Computed values

formula, symmetry, case, functional, remark, computed energy gap [eV], experiment
SbSeI, Pnma, -, GW (G₀W₀@PBEsol), -, 1.92, band gap = 1.71 eV
antifluorite magnesium silicide, -, "(110) face, 6.7 Å film", SCAN, doubtful: so small a gap may close between the k-points, 0.09, "bulk Mg2Si (antifluorite, Fm-3m): band gap = 0.77 eV (0 K, indirect)"
tetragonal silver indium selenide, -, "(110) face, 13.1 Å film", PBE, -, 0.75, bulk AgInSe2 (I-42d): band gap = 1.18 eV
ZrTiO4, P2/c, "(001) surface, 12.7 Å film", HSE06, -, 3.81, "bulk ZrTiO4 (alloy, Pbcn): band gap = 3.65 eV (diffuse reflectance at room temperature)"
Si5C2Ge3, Cm, -, r2SCAN, -, 0.00, -
NbWMo2, Cmmm, "(010) face, 9.0 Å film", PBE, -, 0.00, -
Sr2Ca2SiGe, Pmn2_1, -, PBE, -, 0.43, -
AlInGaAs3, Cc, -, PBEsol, -, 0.58, -